Computed values

With r2SCAN0, we obtain for Cr1 O24 Sc7 Y8 (P1̄, No. 2) a ΔEf of -3.85 eV/atom. Calculations on La3 O6 Sc1 (R3̄, No. 148) (spin polarisation off) with DFT (r2SCAN) yield a ΔEf of -3.71 eV/atom. Calculations on Ga1 Ti2 Zn1 (P4/mmm, No. 123) with DFT (r2SCAN) yield a ΔEf of -0.42 eV/atom. Calculations on N1 Y3 Zn1 (Pm3̄m, No. 221) with DFT (PBEsol) yield a ΔEf of -0.87 eV/atom. Calculations on As1 In1 Te1 (Pnma, No. 62) with DFT (r2SCAN) yield a ΔEf of -0.26 eV/atom. Experiment gives CaO (Fm-3m) a formation enthalpy of -635 kJ/mol (298 K, Kubaschewski thermochemical tables). Calculations on B1 CaO with hybrid DFT (HSE06) yield a ΔEf of -3.00 eV/atom. With DFT (PBEsol), we obtain for Al1 Cu2 Ni3 (P3̄m1, No. 164) a ΔEf of -0.26 eV/atom. Calculations on Sr2ErTaO6 (P21/c) with DFT (r2SCAN) yield a ΔEf of -3.50 eV/atom.